With PBEsol, we obtain for Mn₆In₂CN (P4/mmm) a unit-cell parameter a of 3.839 Å, a c of 7.682 Å, a mass per unit volume of 8.583 g/cm3, an average distance from each atom to its closest neighbor of 2.069 Å, a shortest C–X distance (X in the first shell) of 1.920 Å and a maximum distance from C to its first-shell neighbors of 1.945 Å.
With PBE, we obtain for Ag2O3 (Fdd2) (+2.4% uniaxial strain along [001]) a unit-cell parameter a of 10.53 Å, a lattice constant b of 12.86 Å, a c of 3.943 Å, a mass per unit volume of 6.563 g/cm3, an average distance from each atom to its closest neighbor of 2.002 Å and a shortest Ag–X distance (X in the first shell) of 1.981 Å. Experiment gives Ag2O3 (Fdd2) a = 10.49, b = 12.869, c = 3.664 Å (diffraction, on the paper's own axes). Experiment gives unstrained Ag2O3 (Fdd2) a density of 7.084 g/cm³.
With PBEsol, we obtain for AgIn₃ (I4/mmm) (+2% biaxial strain in the (001) plane) a unit-cell parameter a of 4.590 Å, a c of 8.699 Å, a mass per unit volume of 8.197 g/cm3, an average distance from each atom to its closest neighbor of 3.162 Å, a shortest Ag–X distance (X in the first shell) of 3.162 Å and a maximum distance from Ag to its first-shell neighbors of 3.246 Å.
Calculations on Ba₂TiOF₆ (Cc) (-1.5% uniaxial strain along [010]) with PBEsol yield a unit-cell parameter a of 11.43 Å, a lattice constant b of 9.129 Å, a c of 7.215 Å, a mass per unit volume of 4.965 g/cm3, an average distance from each atom to its closest neighbor of 2.152 Å and a shortest Ti–X distance (X in the first shell) of 1.742 Å. Measurements on Ba2TiOF6 (Cc) find a = 11.446, b = 9.304, c = 7.252 Å (diffraction structure refinement, on the paper's own axes).
Calculations on InAlSb₂ (P-4m2) with PBEsol yield a unit-cell parameter a of 4.481 Å, a c of 6.322 Å, a mass per unit volume of 5.040 g/cm3, an average distance from each atom to its closest neighbor of 2.713 Å, a shortest Al–X distance (X in the first shell) of 2.683 Å and a maximum distance from Al to its first-shell neighbors of 2.683 Å.
Calculations on Si2GeO6 (C222) with LDA yield a unit-cell parameter a of 5.110 Å, a lattice constant b of 8.984 Å, a c of 5.647 Å, a mass per unit volume of 2.880 g/cm3, an average distance from each atom to its closest neighbor of 1.621 Å and a shortest Si–X distance (X in the first shell) of 1.606 Å.
With PBEsol, we obtain for CdMnSe2 (R-3m) (-1.2% biaxial strain in the (0001) plane) a unit-cell parameter a of 3.816 Å, a c of 19.41 Å, a mass per unit volume of 6.620 g/cm3, an average distance from each atom to its closest neighbor of 2.696 Å, a shortest Cd–X distance (X in the first shell) of 2.815 Å and a maximum distance from Cd to its first-shell neighbors of 2.815 Å.
Calculations on Y₂V₂Rh₃Al₇ (Cmcm) with PBE yield a unit-cell parameter a of 13.37 Å, a lattice constant b of 7.748 Å and a c of 9.042 Å.
With PBE, we obtain for W2TiRuO8 (P2/m) (+2% biaxial strain in the (001) plane) a unit-cell parameter a of 4.925 Å, a lattice constant b of 2.923 Å, a c of 9.391 Å, a mass per unit volume of 7.921 g/cm3, an average distance from each atom to its closest neighbor of 1.963 Å and a shortest Ru–X distance (X in the first shell) of 2.040 Å.
With r2SCAN, we obtain for Heusler LiAg₂Sn a unit-cell parameter a of 6.620 Å, a mass per unit volume of 7.815 g/cm3 and an average distance from each atom to its closest neighbor of 2.867 Å. As measured, it has a = 6.592 Å (293 K, diffraction).
Calculations on FePdNi6 (P4/mmm) with r2SCAN yield a unit-cell parameter a of 3.569 Å, a c of 7.098 Å, a mass per unit volume of 9.450 g/cm3 and an average distance from each atom to its closest neighbor of 2.480 Å.
With PBE, we obtain for Zr₃Ti₅Si₈ (Pmm2) (at 6 GPa) a unit-cell parameter a of 3.685 Å, a lattice constant b of 7.524 Å, a c of 8.877 Å, a mass per unit volume of 4.977 g/cm3, an average distance from each atom to its closest neighbor of 2.633 Å and a shortest Si–X distance (X in the first shell) of 2.583 Å.
Calculations on CsCl-type RuSi (Pm-3m) with PBEsol yield a unit-cell parameter a of 2.909 Å, a mass per unit volume of 8.711 g/cm3 and an average distance from each atom to its closest neighbor of 2.519 Å. In the lab, it shows a = 2.9 Å (α, CsCl type) and a density of 8.5 g/cm³ (β, B2).
Calculations on ScBN₂ (C2/m) (+1.2% biaxial strain in the (001) plane) with PBE yield a unit-cell parameter a of 11.34 Å, a lattice constant b of 2.735 Å, a c of 5.450 Å, a mass per unit volume of 3.659 g/cm3, an average distance from each atom to its closest neighbor of 1.666 Å and a shortest N–X distance (X in the first shell) of 1.425 Å.
Calculations on kesterite Cu₂ZnSnSe₄ (-1% biaxial strain in the (001) plane) with PBE yield a unit-cell parameter a of 5.712 Å, a c of 11.67 Å, a mass per unit volume of 5.469 g/cm3, an average distance from each atom to its closest neighbor of 2.461 Å, a shortest Zn–X distance (X in the first shell) of 2.492 Å and a maximum distance from Zn to its first-shell neighbors of 2.492 Å. Experiment gives unstrained Cu2ZnSnSe4 (I-4) a = 5.69 Å (polycrystal, X-ray diffraction) and a density of 5.67 g/cm³.
Calculations on Bi₂S₃ (R-3m) with PBE+D3(BJ) yield a unit-cell parameter a of 4.012 Å, a c of 27.39 Å, a mass per unit volume of 6.708 g/cm3 and an average distance from each atom to its closest neighbor of 2.778 Å. When Bi2S3 (bismuthinite, Pnma) is measured, the density is 6.78 g/cm³.